{"formula": "Hf5Au6In7", "sg": "#156", "xc": "r²SCAN", "E_f [eV atom⁻¹]": -0.45}
{"formula": "ZnPdScF7", "sg": "C2221", "xc": "r²SCAN", "average volume per atom [Å³ per atom]": 13.1}
{"formula": "Ba3Ca2O5", "sg": "#8", "xc": "r²SCAN", "average volume per atom [Å³ per atom]": 18.3}
{"formula": "(001)-oriented AgMn2AlTe4 surface", "sg": "#121", "xc": "r2SCAN+rVV10", "E_surf [J/m^2]": 0.51}
{"formula": "cubic Sr2Si", "sg": "#225", "lab value": "Sr2Si (Pnma): volume 33.35 Å³/atom (diffraction)", "xc": "r²SCAN", "average volume per atom [Å³ per atom]": 37.0}
{"formula": "Zr3O", "sg": "P63/mmc", "case": "(10-13) surface", "xc": "r²SCAN", "E_surf [J/m^2]": 1.56}
{"formula": "W4B", "sg": "#47", "xc": "r²SCAN", "average volume per atom [Å³ per atom]": 14.2}
{"formula": "AuCrF7", "sg": "#2", "xc": "r2SCAN+U+rVV10", "crystal density [g/cm3]": 5.20, "decomposition energy ΔEd (compound minus competing phases) [meV atom⁻¹]": 28}
{"formula": "Sr6C", "sg": "#2", "xc": "r²SCAN", "crystal density [g/cm3]": 2.64, "E_coh [eV atom⁻¹]": 2.68, "electronic DOS g(EF) [per eV per atom]": 0.50}
{"formula": "SrMo2O6", "sg": "C2/m", "xc": "r²SCAN", "E_f [eV atom⁻¹]": -2.47}
{"formula": "Ga2V2S5", "sg": "#166", "xc": "HSE", "theoretical smallest valence-to-conduction band separation at the same k-point [eV]": 1.56}
{"formula": "Ba2Co2O5", "sg": "#62", "xc": "r2SCAN+U", "crystal density [g/cm3]": 5.97}